Calculated properties

Within hybrid DFT (HSE06), LiMg3GaO5 (lithium magnesium gallium oxide) [#12] is found to have a volume of 9.1 Å³ per atom. Within DFT (PBE), intermetallic LuYBi2 [#166] is found to have a volume of 31.0 Å³ per atom. Within DFT (r2SCAN), Cd2CoVO5 [Cc] is found to have a volume of 12.0 Å³ per atom. BaHfN2 (barium hafnium nitride) [#129] was studied in DFT (r2SCAN), where its volume equals 17.9 Å³ per atom. cubic Laves phase GdIr2 was studied in DFT (r2SCAN), where its volume equals 18.0 Å³ per atom. Experiment gives it a volume of 17.93 Å³/atom (diffraction). Within r²SCAN+U, La2FeAlO6 (lanthanum iron aluminum oxide) [#65] is found to have a volume of 11.5 Å³ per atom. BeCO3 [#152] was studied in DFT (PBE), where its volume equals 9.0 Å³ per atom. MnCo2As [Cmcm] was studied in DFT (r2SCAN), where its volume equals 13.2 Å³ per atom.